DFT results

Task: estimate the HSE06 hybrid DFT result for Fe$_{2}$AlB$_{2}$ MAB phase.
Answer: calculated E$_{g}$ 0.00 eV
In experiments on it, the band gap is 0 eV (metallic, no gap).

Q: What does WC give for Ca$_{2}$HfS$_{4}$ in I4/mmm (remark: doubtful: the gap is so narrow that the bands may be crossed or inverted)?
A: The calculated E$_{g}$ is 0.09 eV.